When ScInAlN3 [P3m1] is calculated with PBEsol, the lowest optical phonon frequency at Γ (imaginary shown as negative) is 131.9 1/cm, the direction-averaged optical dielectric constant is 8.220, the n_avg (long-wavelength limit, mean over directions) is 2.867 and the birefringence n∥ − n⊥ relative to the optic axis is -0.007.

We ran HSE06@PBE on MgZn2O3 [Cm] (+1.2% isotropic strain within the (100) plane) and found that its theoretical band gap is 3.31 eV. Experimentally, MgZn2O3 (alloy, P63mc) has a band gap of 3.99 eV (film, optical transmission).

We ran PBEsol on 2H-ScCuO2 (-2.4% isotropic strain within the (10-10) plane) and found that its ΔE vs. the undeformed cell is 16.05 meV atom⁻¹ and its avg. in-plane stress (+ = tension) is -8.777 GPa.

We ran SevenNet-l3i5+D3(BJ) (machine-learned potential) on SnMgO2 [P4mm] and found that its formation energy is -1.80 eV atom⁻¹.

When InGa2AlO6 [R3] (+2.25% shear strain between [0001] and [11-20]) is calculated with PBEsol, the theoretical minimum vertical band gap is 2.831 eV.

We ran PBEsol on KCoO2 [Cmme] (+2% isotropic strain within the (110) plane) and found that its a is 5.410 angstrom, its unit cell dimension b is 5.260 angstrom, its lattice parameter c is 8.045 angstrom, its ρ_calc is 3.772 g cm⁻³, its average nearest-neighbor distance is 2.036 angstrom and its shortest Co nearest-neighbour distance is 1.742 angstrom. In the lab, unstrained KCoO2 (tetragonal, P4/nmm) shows a density of 3.65 g/cm³ (powder, directly measured, not X-ray density).

When CaMnSSe [Cm] (uniaxial strain ε = -0.8% along [100]) is calculated with PBEsol, the net magnetic moment μ is 0.00 Bohr magnetons per atom.

When Ga3P2As [P-3m1] is calculated with PBEsol, the average volume per atom is 17.2 Å³/atom.

We ran PBE on Ti3MoCo2 [Fmm2] (+2% uniaxial strain along [100]) and found that its density of states within about 0.2 eV of the Fermi energy is 1.282 states/eV per atom, its ΔE vs. the undeformed cell is 3.218 meV atom⁻¹ and its σ_uniaxial (tensile > 0) is 3.945 GPa.

When HfTiZr2O8 [I-42m] (+1.5% uniaxial strain along [001], other dimensions held) is calculated with r2SCAN, the theoretical minimum vertical band gap is 4.016 eV.

When InN (+3% equibiaxial strain in (0001), other strain components zero) is calculated with PBE0 (remark: doubtful: the step to a band edge, which was taken from another method's bands, may not hold here), the theoretical band gap is 1.10 eV. Experimentally, unstrained InN (P63mc) has a band gap of 0.7 eV (photoluminescence).

When Cd2AsCl [P3m1] (-1.2% isotropic strain within the (0001) plane) is calculated with PW91, the ΔE vs. the undeformed cell is 2.459 meV atom⁻¹ and the avg. in-plane stress (+ = tension) is -0.937 GPa.